compound	space group	method	bulk elastic modulus [GPa]	experimental value
InPd₂Au	P4/mmm, no. 123	PET-OMAD-S (machine-learned potential)	155	-
ordered SiTe₁.₅S₀.₅	Cm, no. 8	PET-OMat-S+D3(BJ) (machine-learned potential)	14	-
PdPtRhZr	Pmmm, no. 47	MACE-MPA-0 (machine-learned potential)	211	-
Ti4N3	I4/mmm	PET-MAD-S 1.6 (machine-learned potential)	216	-
IrZrP	F4̄3m, no. 216	PET-OMAD-S (machine-learned potential)	216	-
Be₂MgSe₃	Cc, no. 9	PET-OMat-S (machine-learned potential)	61	-
Ti3GaB	Cmcm	PBEsol	136	-
MgP₂	Pna2₁, no. 33	PET-OMat-S+D3(BJ) (machine-learned potential)	57	-
In₃PAs₂	Imm2, no. 44	GFN1-xTB (tight binding)	58	-
ScYPt2	P4/mmm	PBEsol	136	-
NaBGeO4	I-4	MACE-MPA-0+D3(BJ) (machine-learned potential)	89	-
Al₂B₃P₄Sb	R3m, no. 160	PET-OMAD-S (machine-learned potential)	106	-
FeSb₂	Pnnm, no. 58	PBEsol	120	bulk modulus 84 GPa (orthorhombic marcasite-type, high-pressure compression experiment)
TlCdInI3Br3	P1	PBEsol	16	-
Hf₃S₃SeTe₂	P31m, no. 157	optB88-vdW	34	-
AlZr₅	Cmmm, no. 65	PBEsol	102	-